Calculated properties

1. Mo$_{2}$CrIr$_{5}$ [#38]: r²SCAN compression modulus 317 GPa
2. Sr$_{3}$(BO$_{3}$)P(10$\bar{1}$3) slab [#194]: r²SCAN (remark: may be polar) surface energy γ 0.92 J m-2
3. CuZn2InSe4 [I-42m]: PBEsol, with HSE06's band energies acoustic-mode share of the resistance to electron transport, to the nearest 5 percent 0.00 %, electron transport lifetime τ$_{tr}$ 130 fs, best-axis electron mobility from a full-matrix-element calculation 2000 cm2/V·s, thermopower magnitude at an electron density of 10¹⁸ cm⁻³ from the same model 200 uV/K, n-type density-of-states effective mass from HSE06 bands 0.12 m0, basal-plane electron mobility (tetragonal, trigonal or hexagonal crystal) 2000 cm2/V·s
4. Gd$_{4}$Te$_{7}$ [#3], temperature: 300: r2SCAN+rVV10 (remark: without scattering by spins) κ$_{L}$ along the highest-κ direction at 300 K (r2SCAN, BTE) 1.88 W/m·K, r2SCAN-BTE orientationally averaged lattice thermal conductivity at 300 K in the isotopically pure limit 1.42 W/m·K, lattice thermal conductivity along the a axis at 300 K from the Boltzmann transport equation with r2SCAN 1.83 W/m·K, r2SCAN lattice thermal conductivity κ$_{L}$ in the b direction at 300 K from the phonon Boltzmann equation 1.11 W/m·K, c-axis lattice thermal conductivity at 300 K from the Boltzmann transport equation with r2SCAN 1.27 W/m·K
5. Cd$_{2}$(SO$_{4}$)(OH)$_{2}$(31$\bar{1}$) slab [#15]: r²SCAN surface energy γ 0.47 J m-2
6. Cu$_{2}$CdGeSe$_{2}$S$_{2}$ [#5]: r²SCAN computed E$_{g}$ 0.44 eV
7. strontium orthogermanate [#14]: r²SCAN formation enthalpy -2.74 eV/atom
8. LaMoN$_{3}$ [#15]: r²SCAN computed E$_{g}$ 2.40 eV
9. Ba5SbI4 [I4/m], (001) surface: r²SCAN workfunction 1.72 eV
10. thorite (thorium orthosilicate): r²SCAN formation enthalpy -3.63 eV/atom [observed: formation enthalpy = -2118 kJ/mol (by oxide melt solution calorimetry)]
11. ThW2SiC [Cmcm]: Eliashberg theory (on r2SCAN's linear response, with PBEsol's spin-orbit correction) γ (r2SCAN, with SOC correction if any) 6.67 mJ/(mol K²), r2SCAN superconducting critical temperature from the anisotropic Eliashberg equations with any spin–orbit coupling (SOC) correction applied 0.5 K, electron-phonon mass enhancement parameter λ 0.42, superconducting transition temperature from isotropic Eliashberg theory 0.5 K, clean-limit London penetration depth (r2SCAN, with any spin-orbit correction) 77 nm, ξ$_{0}$ (clean limit, r2SCAN + any SOC correction) 774 nm
12. HfZr$_{2}$N$_{4}$ [#63]: r²SCAN computed Kane energy at the minimum direct band gap 0.01 eV
13. Al5Sb3Te3 [Pmm2]: DD-r2SCANH with spin-orbit coupling computed E$_{g}$ 1.67 eV
14. Sb4Se3S3 [Pmc21]: r2SCAN with independent particles and HSE06's gap spread in the absorption edge across light polarizations 0.14 eV, high-frequency dielectric constant ε$_{∞}$ in the independent-particle approximation 15.56, photovoltaic efficiency limit for an absorber thickness of 500 nm 30.1 %, optical absorption coefficient α at 589 nm 19.50 per μm
15. HfZr$_{5}$N$_{6}$ [#12]: r²SCAN formation enthalpy -1.93 eV/atom
16. Li$_{2}$FeSiS$_{4}$ [#31]: r²SCAN computed E$_{g}$ 1.08 eV
17. MgNi$_{2}$F$_{6}$ [#136], temperature: 300, grain: 20, mass of: Mg, mass: 58.7: Boltzmann equation in r2SCAN+U, with Mg's mass set to 58.7 average frequency-normalised phonon broadening at 300 K from Boltzmann transport in r2SCAN+U with a modified mass for one element 1.36 %, interband tunnelling share of the lattice thermal conductivity at 300 K (Boltzmann equation, r²SCAN+U, modified mass for one element) 4.24 %, τ$_{4ph}$⁻¹/τ$_{tot}$⁻¹ of heat-carrying modes (300 K, BTE, r²SCAN+U, modified mass for one element) 7.7 %, Λ$_{50}$ at 300 K (phonon BTE, r2SCAN+U, mass of one element changed) 25.0 nm
18. RaAl$_{4}$O$_{7}$ [#62]: r²SCAN phonon mean-free-path at a normalised accumulated thermal conductivity of 0.5 at 300 K (Peierls–Boltzmann equation, r²SCAN) 2.8 nm, four-phonon contribution to the total scattering rate of heat-carrying phonons at 300 K (BTE, r2SCAN) 12.0 %
19. Ag$_{2}$HgSiSe$_{3}$S [#31]: an optimally tuned hybrid (PBE-based) short-range HFX fraction α$_{SR}$ (tuned) 29.5 %, Wannier spread Ω of the orbital used for tuning 2.71 Å²
20. K6PbSe4 [P63mc]: r²SCAN formation enthalpy -1.20 eV/atom
21. Zn$_{9}$Mn$_{3}$(PO$_{4}$)$_{8}$(111) slab [#2]: r2SCAN+U surface energy γ 0.93 J m-2
22. AgGaAl$_{4}$S$_{8}$ [#216]: r²SCAN mean atomic volume 18.6 Å³ per atom
23. Li$_{4}$V$_{3}$OF$_{11}$ [#1]: r2SCAN+U (remark: the magnetic order is undecided) max. atomic moment 1.56 μB, magnetization 0.35 T, lowest energy among non-FM spin configurations, referenced to FM 0.0 meV per magnetic atom
24. CsPdBi [P21/m]: Meep, on r2SCAN+rVV10 wire-grid extinction ratio (ER) at λ = 193 nm 10.4 dB, wire-grid transmission for the passed polarisation at 193 nm 23 %
25. CaCo2Si3 [Cmcm]: isotropic Eliashberg theory in r2SCAN superconducting transition temperature from isotropic Eliashberg theory 0.0 K
26. Ba2Pb3O8 [C2/m]: r²SCAN ρ 7.35 g cm⁻³, energy relative to the most stable decomposition products 0 meV atom⁻¹, cohesive energy E$_{c}$ 4.38 eV/atom
27. Cu$_{2}$ZnGeTeS$_{3}$ [#8], temperature: 300: Boltzmann equation in the hybrid HSE06 average κ$_{L}$ at 300 K (HSE06, BTE) 5.83 W/m·K, HSE06-BTE phonon thermal conductivity at 300 K, minimised over all directions 5.32 W/m·K, ratio of κ$_{L}$ along the most conductive direction to that along the least conductive at 300 K (Boltzmann transport, HSE06) 1.23, average phonon broadening relative to mode frequency at 300 K from the BTE with the HSE06 hybrid functional 3.06 %, off-diagonal share of the lattice thermal conductivity at 300 K in an HSE06 BTE calculation 1.99 %
28. spinel ZnGa2O4 [Fd-3m]: GGA-PBEsol total magnetic moment per atom 0.00 Bohr magnetons per atom
29. K2NdP5O15 [Cc]: r²SCAN (remark: 4f moments left out) total magnetic moment per atom 0.00 Bohr magnetons per atom
30. MgFe3Cr8O16 [P-4m2]: r2SCANh mean atomic volume 10.4 Å³ per atom
31. BaAg$_{2}$GeS$_{4}$ [#152]: AMSET without the carriers' screening of phonons (r2SCAN's bands fitted to HSE06's, with spin-orbit coupling) Fröhlich scattering fraction for holes in the impurity-free crystal at 900 K 98 %, ratio of the maximum p-type power factor along the best axis to the worst-axis power factor at the same carrier concentration (AMSET, 900 K) 1.2, AMSET best-axis power factor S²σ at optimal hole doping at 900 K 1.4 μW/(cm K²), AMSET-predicted p-type electrical conductivity at a carrier density of 10¹⁹ cm⁻³ and T = 900 K 5 S/cm, AMSET carrier mobility at a p-type doping level of 10¹⁹ cm⁻³ and T = 900 K 3 cm2/V·s
32. β-GaSe [P63/mmc]: r²SCAN EPC constant λ at an n-type doping level of 0.1 electrons/atom (r2SCAN) 1.47, logarithmic average phonon frequency ω$_{log}$ at a doping of 0.1 electrons per atom in r2SCAN 7.7 meV, superconducting T$_{c}$ from an anisotropic r2SCAN calculation with 0.1 extra electrons/atom 11.0 K, r2SCAN superconducting transition temperature at a doping of 0.1 electrons per atom 10.8 K